First-principles data

HSE06@PBE run on anatase hafnium dioxide [I41/amd, tetragonal], +1% biaxial strain in the (001) plane, other dimensions held finished: theoretical energy band gap = 6.20 eV; vs experiment: unstrained HfO2 (monoclinic, P21/c): band gap 5.7 eV
HSE06@PBE run on LiYNCl [R3m, rhombohedral] finished: theoretical energy band gap = 4.77 eV
LAK run on In4AlGaAs6 [C222, orthorhombic] finished: theoretical energy band gap = 0.72 eV
revTPSS run on nickel ditelluride [Pa-3, cubic] finished: theoretical energy band gap = 0.00 eV; vs experiment: NiTe2 (P-3m1): band gap 0 eV (a metal, no gap)
optB88-vdW run on SrH2 [Pnma], on the lattice of BaH2 finished: theoretical energy band gap = 3.24 eV
HSE06@PBE run on SnSiO4 [R-3m, rhombohedral] finished: theoretical energy band gap = 3.51 eV
r2SCAN run on copper indium ditelluride [P3m1, trigonal] finished: theoretical energy band gap = 0.00 eV; vs experiment: CuInTe2 (I-42d): band gap 0.98 eV
PBE0 run on β-cuprous bromide [P63mc, hexagonal] finished: theoretical energy band gap = 2.05 eV; vs experiment: CuBr (γ, cubic, F-43m): band gap 3.08 eV (direct, at low temperature)
PBE run on Mn2Fe2PtNi5 [P4mm, tetragonal] finished: theoretical energy band gap = 0.00 eV
PBE run on RbLiBi2O6 [R32, rhombohedral] (remark: doubtful: so small a gap may close between the k-points) finished: theoretical energy band gap = 0.03 eV
GW (G₀W₀@PBE) run on InAlPAs [Pmm2, orthorhombic], +1% uniaxial strain along [001] finished: theoretical energy band gap = 1.65 eV
PBE run on titania [P21/c, monoclinic], on the lattice of HfO2 finished: theoretical energy band gap = 2.48 eV; vs experiment: unstrained TiO2 (anatase, I41/amd): band gap 3.2 eV
PBE run on yttrium orthotantalate [P-4m2, tetragonal], at 6 GPa finished: theoretical energy band gap = 2.44 eV; vs experiment: YTaO4 (phase not stated) at ambient pressure: optical gap 5.0 eV (luminescence excitation spectrum)
PBEsol run on yttrium orthoniobate [P21/c, monoclinic], -1% biaxial strain in the (100) plane finished: theoretical energy band gap = 2.21 eV; vs experiment: unstrained YNbO4 (C2/c): band gap 4.1 eV
HSEsol run on rock-salt calcium monotelluride [Fm-3m, cubic] finished: theoretical energy band gap = 2.17 eV; vs experiment: optical gap 4.1 eV
HSE06@PBE run on Rb2PNO6 [Pm], on the lattice of K2PNO6 finished: theoretical energy band gap = 5.20 eV
rev-vdW-DF2 run on MoReSn2S8 [Pmm2, orthorhombic], +1% uniaxial strain along [001], other dimensions held finished: theoretical energy band gap = 0.00 eV
HSE06@PBE run on y-YDS finished: theoretical energy band gap = 7.08 eV
PBE run on Nb2WTaO8 [Pmmm, orthorhombic], on the lattice of Nb2WVO8 finished: theoretical energy band gap = 0.00 eV
rev-vdW-DF2 run on tin monotelluride [P63/mmc, hexagonal] finished: theoretical energy band gap = 0.42 eV; vs experiment: SnTe (rock salt): band gap 0.18 eV (300 K, direct)
PBE+SOC run on SnSi7 [Cm] finished: theoretical energy band gap = 0.25 eV
HSE06@PBE run on InAlO3 [Cc], +3% uniaxial strain along [010], other dimensions held finished: theoretical energy band gap = 3.67 eV
GW (G₀W₀@PBE) run on NaPbI3 [Pm-3m, cubic] finished: theoretical energy band gap = 2.09 eV
optB88-vdW run on TiCo2Ni [P4/mmm] finished: theoretical energy band gap = 0.00 eV
LDA run on Si3GeSn2 [Imm2], +2% uniaxial strain along [010], other dimensions held finished: theoretical energy band gap = 0.00 eV
PW91 run on tin(IV) selenide, sheet finished: theoretical energy band gap = 0.78 eV
PBEsol run on SnSi2CGe2 [Imm2, orthorhombic], +3% shear strain between [001] and [100] finished: theoretical energy band gap = 0.00 eV
HSE06@PBE run on Cd2SSe [Cm, monoclinic], Cm order with 56% unlike pairs (remark: doubtful: the k-mesh, or the interpolation on it, may be too coarse) finished: theoretical energy band gap = 1.63 eV
HSE06@PBE run on Mg2SnSiO6 [R3, rhombohedral], -1.5% uniaxial strain along [0001] finished: theoretical energy band gap = 5.29 eV
RPBE run on Ga2AsSb [P3m1] finished: theoretical energy band gap = 0.00 eV; vs experiment: GaAs0.5Sb0.5 (alloy, F-43m): band gap 0.81 eV
PBEsol run on Lu2ScCd9 [P-3m1] finished: theoretical energy band gap = 0.00 eV
GW (G₀W₀@PBE) run on MgGaAlSe4 [I-4], at 4 GPa finished: theoretical energy band gap = 3.67 eV